Computed values

PBEsol+DMFT at 600 K with a fixed double counting, paramagnetic run on Fe3Co4Al in P4/mbm, no. 127, double counting: fixed, kelvin: 600 finished: paramagnet's gap by DMFT = 0.0 eV, paramagnet's largest lasting local moment along one axis by DMFT = 2.50 μB, largest instantaneous local moment along one axis by DMFT = 2.71 μB
r2SCAN+rVV10 run on Be4P2S in I-4m2, (116) surface finished: surface energy = 0.93 J/m²
r2SCAN+rVV10 run on CuPtSe2 in C2/m, no. 12 finished: theoretical band gap = 0.58 eV
DFT-r2SCAN run on chromium(III) nitride in Pm-3m, no. 221 finished: volume = 9.3 Å³ per atom [experiment: CrN (Fm-3m): volume = 8.92 Å³/atom (diffraction)]
DFT-r2SCAN run on (310)-oriented Li2NiRh5B2 surface in P4/mbm, no. 127 finished: surface energy = 1.83 J/m²
DFT-r2SCAN run on CaFeO3 in Pnma finished: largest atomic moment = 3.44 μB, magnetisation = 0.00 T, lead of parallel spins over the best other order = -6 meV per magnetic atom [experiment: ordered moment = 3.5 μB (for Fe, the larger of two Fe moments, in a spiral model, at 15 K, by neutron diffraction, on a powder)]
r2SCAN+rVV10 run on Bi2Ni2S5 in C2/m, no. 12 finished: formation energy = -0.38 eV per atom
DFT-r2SCAN run on (11-20)-oriented KBiMgIrO6 surface in R3, no. 146 finished: surface energy = 0.87 J/m²
DFT-r2SCAN run on SrYGaTe4 in C2/m, no. 12 finished: volume = 37.7 Å³ per atom
DFT-r2SCAN run on MgTiN2 in R-3m finished: formation energy = -1.56 eV per atom
DFT-r2SCAN run on LaCrMoN4 in Pnma finished: net magnetic moment = 0.00 μB per atom
r2SCAN+rVV10 run on zinc-blende boron bismuthide finished: formation energy = 0.75 eV per atom